Computed values

Na3V6N11 [P4bm]
functional: DFT (PBEsol)
cell volume per atom: 14 A^3/atom

Cu$_3$Ba$_2$O$_4$Cl$_2$ [I4/mmm], +0.75% [001]/[100] shear strain
functional: DFT (PBEsol)
electronic density of states near the Fermi level (within about 0.4 eV): 0.294 states/eV per atom
elastic strain energy: -0.017 meV/atom
shearing stress: 0.107 GPa

ordered TiS$_{1.5}$Se$_{0.5}$, 2D sheet
functional: rVV10
work function Φ: 5.7 eV

ordered W$_{0.5}$Mo$_{0.5}$B$_2$ [P$\bar{3}$m1], +2.4% isotropic strain within the (0001) plane
functional: MACE-MPA-0 (machine-learned potential)
cell volume per atom: 10 A^3/atom

Sc$_3$Li$_2$NaN$_3$Cl$_3$ [Cm], +1.2% isotropic strain within the (010) plane
functional: PET-OMat-S (machine-learned potential)
cell volume per atom: 16 A^3/atom

rh-diindium trioxide, -0.8% isotropic strain within the (0001) plane
functional: PET-MAD-S 1.6 (machine-learned potential)
cell volume per atom: 13 A^3/atom
observed: unstrained In2O3 (R-3c): volume 12.61 Å³/atom (diffraction)

CdZnCl4, sheet
functional: DFT (PBEsol)
EA: 4.0 eV

ordered Zr$_{0.25}$Ti$_{0.75}$O$_2$ [Cm], +2.4% isotropic strain within the (100) plane
functional: r2SCAN+D3(BJ)-ATM
cell volume per atom: 13 A^3/atom